compound, space group, system, theory, remark, result, experiment
L12 Ni3Sn, #221, -, SevenNet-l3i5 (machine-learned potential), -, average volume per atom 12.9 A^3/atom, volume = 13.03 Å³/atom (diffraction)
PdHg6, #166, with the lattice vectors of PdAu6, DFT-r2SCAN, -, mean nearest-neighbour distance 2.755 Å; mean distance between the Hg site and its first-shell neighbors 2.915 Å, -
Ba2FeF6, I4/mmm, -, DFT-PBEsol, -, net magnetization 0.44 Bohr magnetons per atom, -
H4PdO2I2, #53, under 2.5 GPa, PBEsol+SOC, -, calculated lowest direct bandgap 0.478 eV, -
Mn14CrCo, #123, -, DFT-PBEsol, -, mean density of states in a window of roughly ±0.4 eV centred on EF 1.436 states/eV per atom, -
ScWN3, #26, -, DFT-PBEsol, -, calculated band gap Eg 1.29 eV, -
MnZn13, C2/m, -, HSEsol, doubtful, average volume per atom 14.5 A^3/atom, -
VRu3, #221, -, DFT (LDA), -, mean density of states in a window of roughly ±0.2 eV centred on EF 1.190 states/eV per atom; Fermi velocity averaged over the Fermi surface 4.378 10⁵ m/s, -